1. Cu3SbSe4 (I-42m), niobium-for-antimony substitution, substituted fraction x = 1/4: r2SCAN meta-GGA density of states within about 0.4 eV of the Fermi level 0.324 states/eV per atom
2. Ti4Mn3Fe (P4/mmm), magnesium-for-titanium substitution (next to 8 Mn), substituted fraction x = 1/16: DFT (PBEsol) density of states within about 0.4 eV of the Fermi level 0.908 states/eV per atom, spin polarisation near the Fermi level -39.13 %, net spin moment of the cell 9.94 μB, largest spin moment on one atom 1.400 μB
3. ordered InSiTe0.5S2.5, two-dimensional crystal: PBEsol+D3(BJ) (remark: doubtful) electron affinity 4.50 eV
4. ordered LiMg0.5Zn0.5N(11-20) surface (R3m), 6.9-Å-thick slab: SCAN+rVV10 (remark: doubtful: it includes the strain energy of another functional's geometry) surface energy 1.38 J/m²
5. Zr3Rh2PdAl3 (P-62m): HSE06 hybrid DFT density of states within about 0.2 eV of the Fermi level 0.363 states/eV per atom
6. ordered Ge0.4375Si0.5625 (Cm): r2SCAN meta-GGA lattice constant a 12.98 Å, lattice constant b 3.917 Å, lattice constant c 13.55 Å
7. MgZn6O7 (I-4m2), aluminum-for-zinc substitution (site 1 of 3), with 16.7% aluminum: r2SCAN meta-GGA calculated widest gap near the Fermi level 0.647 eV, calculated gap between filled and empty levels 0.000 eV
8. SrLa5In4 (P4/mmm), Ga substituting for In (site 2 of 2), 1 in 16: DFT (PBEsol) density of states within about 0.4 eV of the Fermi level 1.052 states/eV per atom
9. TiZn6(0001) surface (R-3m), 20.7-Å-thick slab: SevenNet-0 (machine-learned potential) surface energy 0.73 J/m²
10. Ta2CrWN2 (P4mm): SCAN+rVV10 density of states within about 0.4 eV of the Fermi level 0.296 states/eV per atom, energy of mixing from TaCrN and TaWN in the P4/nmm structure -11.20 meV/atom
11. Ta12VMo11C4N12 (I4mm): r2SCAN meta-GGA density of states within about 0.4 eV of the Fermi level 0.415 states/eV per atom
12. La2Au(001) surface (Pnma), 14.1-Å-thick slab: HSE06 hybrid DFT calculated band gap 0.00 eV
13. Sc3In7 (P-1), Zr substituting for Sc (next to 10 In and 2 Sc), 1 in 9: HSE06 hybrid DFT substitution energy 0.15 eV
14. Li2SiTeO6 (R3), vanadium-for-tellurium substitution, substituted fraction x = 1/7: r2SCAN meta-GGA net spin moment of the cell 1 μB, largest spin moment on one atom 0.208 μB
15. ordered Cd0.6Zn0.4Te (Cm): HSE06 hybrid DFT calculated band gap 1.67 eV [observed: Cd0.6Zn0.4Te (alloy, F-43m): band gap = 1.84 eV (film, 4.5 K, exciton photoluminescence plus binding energy)]
16. VZn7 (Fm-3m), molybdenum-for-vanadium substitution, substituted fraction x = 1/4: MACE-MPA-0 (machine-learned potential) substitution energy -0.01 eV
17. Co4Pd (R-3m): r2SCAN meta-GGA density of states within about 0.2 eV of the Fermi level 0.790 states/eV per atom, spin polarisation near the Fermi level -63.97 %, shear modulus (Hill average) 92.63 GPa, Young's modulus (Hill average) 240.8 GPa, elastic constant C11 357.0 GPa, elastic constant C12 135.3 GPa
18. TiSnS2Se2 (P-3m1), neutral sulfur-on-tin antisite, pure-element reservoirs, 54-atom supercell: rVV10 defect formation energy 1.42 eV
19. ordered GaP0.5As0.5 (R3), mercury-for-gallium substitution (site 3 of 4), with 12.5% mercury: r2SCAN meta-GGA lattice constant a 9.627 Å, lattice constant c 11.95 Å, mean distance from the doped site to its 4 nearest neighbours 2.597 Å, change in volume per atom 1.994 %
20. Ru3CoAl4 (P4/mmm), gallium-for-cobalt substitution, substituted fraction x = 1/4: r2SCAN meta-GGA density of states within about 0.4 eV of the Fermi level 0.601 states/eV per atom
21. NbFeGe(010) surface (Pnma), 7.6-Å-thick slab: HSE12s (remark: doubtful) work function 4.33 eV
22. KTlSe3 (Cmc21): PBEsol+D3 (remark: doubtful: it includes the strain energy of another functional's geometry) energy of formation -0.52 eV per atom
23. strontium metatantalate (C2/m): r2SCAN meta-GGA volume 14.7 Å³ per atom [observed: SrTa2O6 (Pnma): volume = 13.12 Å³/atom (diffraction)]
24. La2Pd2PAsO2 (P4mm), neutral lanthanum monovacancy (site 1 of 2), simulation box of 32 atoms: v2-sregTM density of states within about 0.4 eV of the Fermi level 0.336 states/eV per atom
25. L12 Fe3Ni: WC density of states within about 0.2 eV of the Fermi level 1.500 states/eV per atom, spin polarisation near the Fermi level 24.30 %, largest spin moment on one atom 1.789 μB
26. Ge7C (P-43m): PET-OMAD-S (machine-learned potential) longitudinal speed of sound in a polycrystal 5.030 km/s, transverse speed of sound in a polycrystal 2.803 km/s, elastic Debye temperature 344.4 K
27. FeCo2B4 (Immm): HISS net moment 0.59 μB per atom
28. In2NP (P3m1), neutral nitrogen monovacancy (site 3 of 3), pure-element reservoirs, 36-atom supercell: MACE-MPA-0 (machine-learned potential) defect formation energy 0.27 eV
29. TiCu7Al5 (C2), neutral aluminum monovacancy (next to 6 Al, 7 Cu and 1 Ti), simulation box of 26 atoms: r2SCAN meta-GGA mean outward shift of the defect site's first shell of neighbours 0.002 Å, largest shift of a host atom 0.188 Å
30. InSb2S4F, arsenic-for-antimony substitution (5-fold site) in a sheet, substituted fraction x = 1/8: DFT (PBEsol) substitution energy 0.30 eV
31. YHBrI (P63mc), two-dimensional crystal, layer count 4: optB88-vdW (remark: doubtful) ionization potential 5.50 eV
32. SrNiO3 (P63mc): DFT (PBEsol) volume 11.8 Å³ per atom